Calculated properties

rhombohedral InAlPBi in R3m, -1.5% (0001) biaxial strain by MACE-MPA-0 (machine-learned potential) => energy relative to the unstrained structure 3.788 meV per atom, mean in-plane stress (negative in compression) -1.385 GPa
rhombohedral Ga$_7$P$_5$As$_2$ in R3m, +3% (10$\bar{1}$0) biaxial strain by PW91 => computed energy band gap 0.39 eV
Ag3Al4 in Amm2 by DFT-PBEsol => volume per atom 16.6 Å3/atom
trigonal Mg$_4$Se$_3$Te in P3m1 by DFT (LDA) => hole eff. mass (directional harmonic avg.) 0.458 mₑ
KAu3S2 in C2/m, -0.75% biaxial strain in the (001) plane by PET-MAD-S 1.6+D3(BJ) (machine-learned potential) (remark: doubtful: it relaxed to a cell whose proportions differ from the given one's by over 8%) => volume per atom 24.0 Å3/atom
monoclinic YScIn$_2$N$_4$ in Pm, +3% (001) biaxial strain by DFT (r2SCAN) (remark: doubtful) => energy relative to the unstrained structure 27.39 meV per atom
trigonal BAl$_2$N$_3$ in P3m1 by DFT-PBEsol => average electronic part of the relative permittivity 4.856
rhombohedral KClF$_2$ in R$\bar{3}$m by DFT-PBEsol => E$_f$ -1.71 eV/atom
rhombohedral RbBe$_2$BO$_3$F$_2$ in R32, -1.2% (0001) biaxial strain by DFT-PBEsol => unit-cell edge length a 4.395 Å, cell length c 20.10 Å, theoretical density 2.968 g/cc, mean nearest-neighbour distance 1.606 Å, shortest F–X distance (X in the first shell) 1.538 Å, maximum distance from F to its first-shell neighbors 1.538 Å [lab value: unstrained RbBe2BO3F2 (R32): a = 4.439, c = 19.82 Å (293 K, diffraction)]
C15 ZrFe$_2$ in Fd$\bar{3}$m, [110] axis strained uniaxially by -1.5% by DFT-PBEsol => volume per atom 13.8 Å3/atom [lab value: unstrained ZrFe2 (Fd-3m): volume = 14.83 Å³/atom (diffraction)]
Pb2Se2VO8Cl in P21, at 4 GPa by DFT-PBEsol (remark: doubtful) => hole eff. mass (directional harmonic avg.) 6.637 mₑ
ThGeSe in I4/mmm by PET-MAD-S 1.6 (machine-learned potential) => lowest Γ-point phonon frequency excluding acoustic modes (imaginary reported as negative) 67.85 1/cm
orthorhombic GeSi$_2$O$_6$ in C222, +1% (100) biaxial strain by DFT-PBEsol => energy relative to the unstrained structure 1.363 meV per atom, mean in-plane stress (negative in compression) 1.604 GPa
NaMnH3 in Pm-3m by LDA (VWN) (remark: not the ground state) => largest single-site spin moment (m$_{max}$) 3.644 μB
hexagonal Li$_2$TaNbP$_2$F$_2$ in P$\bar{6}$m2 by SevenNet-0 (machine-learned potential) => volume per atom 13.6 Å3/atom
monoclinic Sn$_2$Ge$_3$Te$_5$ in C2/m by rev-vdW-DF2 => lowest Γ-point phonon frequency excluding acoustic modes (imaginary reported as negative) -74.50 1/cm
cubic W in Im$\bar{3}$m by DFT-PBE => elastic stiffness coefficient c$_{44}$ 143.4 GPa, Voigt-Reuss-Hill Poisson ratio ν$_{VRH}$ 0.289, polycrystalline P-wave velocity 5.157 km s⁻¹, transverse wave speed c$_T$ in a polycrystalline solid 2.809 km s⁻¹, Debye temperature from elastic constants 368.9 K [lab value: C44 = 152 GPa (cubic, single crystal), Poisson's ratio = 0.28 (wire), longitudinal speed of sound = 5.41 km/s (bulk (plate) velocity, drawn), transverse speed of sound = 2890 m/s (298 K, annealed), Debye temperature = 310 K (approximate value)]
monoclinic GaAlS$_3$ in Cm, using the GaAlSe$_3$ cell parameters by WC => computed energy band gap 0.32 eV
trigonal W$_4$S$_3$Se$_4$Te in P3m1 by r2SCAN+D3(BJ) => E$_f$ -0.65 eV/atom
wurtzite AlP in P6$_3$mc, [1$\bar{1}$00] axis strained uniaxially by -1% by GFN1-xTB (tight binding) => energy relative to the unstrained structure 0.678 meV per atom, longitudinal stress in uniaxial tension (+) or compression (−) -1.011 GPa
trigonal TiZrS$_4$ in P$\bar{3}$m1, using the HfZrS$_4$ cell parameters by hybrid DFT (HSE06) => computed energy band gap 1.15 eV
orthorhombic Pb$_2$HfSnO$_6$ in Pmm2, +1% (010) biaxial strain by DFT (r2SCAN) => unit-cell edge length a 4.157 Å, b lattice parameter 5.749 Å, cell length c 5.928 Å, theoretical density 9.467 g/cc, mean nearest-neighbour distance 2.112 Å, shortest Hf–X distance (X in the first shell) 2.018 Å
monoclinic Mo$_4$Se$_3$Te$_5$ in Pm, -2% (001) biaxial strain by DFT-PBE => density of states N(E) averaged over approximately E$_F$ ± 0.4 eV 0.330 states/eV per atom
rutile MgF$_2$ by DFT (r2SCAN) => computed lowest direct band-gap energy E$_{dir}$ 7.795 eV [lab value: optical gap = 11.8 eV (single crystal, approximate one-photon absorption edge)]
trigonal TiPt$_2$Al$_3$ in P$\bar{3}$m1 by DFT (r2SCAN) (remark: doubtful: it includes the strain energy of another functional's geometry) => E$_f$ -0.59 eV/atom
Y₂TiAlO₆ in #225 by SevenNet-0 (machine-learned potential) (remark: without LO-TO splitting) => top zone-centre optical mode 810 1/cm
orthorhombic MgCoSn$_2$H$_6$ in Amm2 by MACE-MPA-0 (machine-learned potential) (remark: doubtful: it relaxed to a cell whose proportions differ from the given one's by over 8%) => volume per atom 13.5 Å3/atom
hexagonal WN in P6$_3$mc by DFT-PBEsol => volume per atom 11.6 Å3/atom [lab value: WN (P-6m2): volume = 10.23 Å³/atom (diffraction)]
tetragonal LaLuAl$_2$O$_6$ in I$\bar{4}$2m, [001] axis strained uniaxially by +1.2% by DFT-PBEsol => electron effective mass m* 0.72 mₑ
trigonal Zn$_2$SSe in P3m1, [0001] axis strained uniaxially by +1% by DFT (r2SCAN) => computed lowest direct band-gap energy E$_{dir}$ 1.955 eV
cubic SnV$_3$Ge$_4$ in P$\bar{4}$3m by DFT (r2SCAN) => density of states N(E) averaged over approximately E$_F$ ± 0.2 eV 0.794 states/eV per atom, degree of spin polarisation around E$_F$ 98.29 %, largest single-site spin moment (m$_{max}$) 1.208 μB
YAl3O6 in Pm by rSCAN (remark: doubtful: it includes the strain energy of another functional's geometry) => E$_f$ -3.35 eV/atom